Simulation summary

RuSi (P2₁/c), at the lattice parameters of CoSi by r2SCAN+SOC → electronic density of states near the Fermi level (within about 0.2 eV) 0.365 states/eV per atom
LuAgSSe (R-3m), +3% biaxial strain in the (11-20) plane, other dimensions held by HISS → computed minimum direct energy gap 2.572 eV
Cs₂GeF₂Cl₄ (I4/mmm) by r²SCAN (remark: doubtful) → hole effective mass (harmonic mean over directions) 1.637 m_e
Al₅CuZr (P4/mmm) by GGA-PBEsol → formation energy -0.29 eV atom⁻¹
K₂RbH₂F (I4/mmm), +1.5% (001) biaxial strain, out-of-plane dimension fixed by r²SCAN → mean nearest-neighbour (NN) spacing 2.796 Å, d_min(K–first shell) 2.764 Å, longest center-to-vertex distance in the K coordination polyhedron 2.865 Å
GaCoIrSc (F4̄3m) by GGA-PBEsol → single-crystal elastic constant C44 101.5 GPa, free-carrier plasma energy averaged over all directions 2.473 eV, direction-averaged ρλ 43.75 10⁻¹⁶ Ω m², Poisson's ratio (Voigt–Reuss–Hill average) 0.299, longitudinal sound velocity vl (polycrystalline) 5.280 km s⁻¹, polycrystalline shear wave velocity 2.825 km s⁻¹
NbV2Rh3 (P4/mmm) by rVV10 → volume 14.7 Å³/atom
Cu3Co (R-3m) by optB86b-vdW (remark: doubtful: it includes the strain energy of another functional's geometry) → formation energy 0.16 eV atom⁻¹
MoP (P6̄m2), +2% (112̄0) biaxial strain, out-of-plane dimension fixed by GGA-PBEsol (remark: without LO-TO splitting) → highest phonon wavenumber at q = 0 (without LO–TO splitting) 388 cm^-1 [experiment: unstrained MoP (P-6m2): highest zone-centre phonon = 409 cm⁻¹ (single crystal, Raman at room temperature)]
InHgBr (F4̄3m), at the lattice parameters of HgInI by B1WC → computed bandgap energy 2.23 eV
ordered Cs₀.₅K₀.₅S (Imm2) by AM05 → computed bandgap energy 1.92 eV
SrGeNb₂O₈ (C2/m) by mBEEF → hole effective mass (harmonic mean over directions) 1.577 m_e
Zr₄GeC₂P (P6̄m2) by HSE (remark: doubtful: it includes the strain energy of another functional's geometry) → formation energy -1.10 eV atom⁻¹
Heusler GaRu₂V by GGA-PBEsol → volume 13.2 Å³/atom
D03 AlFe₃, +2% (001) biaxial strain by HSE → electronic density of states near the Fermi level (within about 0.2 eV) 0.422 states/eV per atom, spin polarisation near the Fermi level -41.98 %, largest local spin magnetic moment μ_spin 2.975 μB, elastic strain energy -11.52 meV per atom, mean in-plane stress σ∥ (positive = tensile) -1.213 GPa [experiment: unstrained AlFe3 (D03, Fm-3m): ordered moment = 2.14 μB (for Fe, the other Fe site, not Fe1)]
TaBe₂ (P6/mmm), at the lattice parameters of Be₂Zr by HISS → electronic density of states near the Fermi level (within about 0.2 eV) 0.288 states/eV per atom, average band velocity magnitude at EF 6.565 10⁵ m/s
RbMgAs3O6 (R3) by GGA-PBEsol → volume 18.5 Å³/atom
VTi₃CN₃ (Pmm2) by TM → electronic density of states near the Fermi level (within about 0.2 eV) 0.437 states/eV per atom
L12 Cu3Ag (Pm-3m) by r²SCAN → computed bandgap energy 0.00 eV
In4BP4Sb (R3m), at 3 GPa by AM05 → computed bandgap energy 0.00 eV
Al₆P₃AsSb₂ (P3m1), +1% [0001] uniaxial strain by revTPSS → volume 23.9 Å³/atom
LaTi2PdAu (I4mm) by r²SCAN → electronic density of states near the Fermi level (within about 0.2 eV) 1.047 states/eV per atom
Cu₂AgMg (P4/mmm), at the lattice parameters of MgRhCu₂ by r²SCAN → computed bandgap energy 0.00 eV
ZnCuPtSc (F4̄3m) by MACE-MPA-0 (machine-learned potential) → single-crystal elastic constant C44 53.67 GPa, Poisson's ratio (Voigt–Reuss–Hill average) 0.427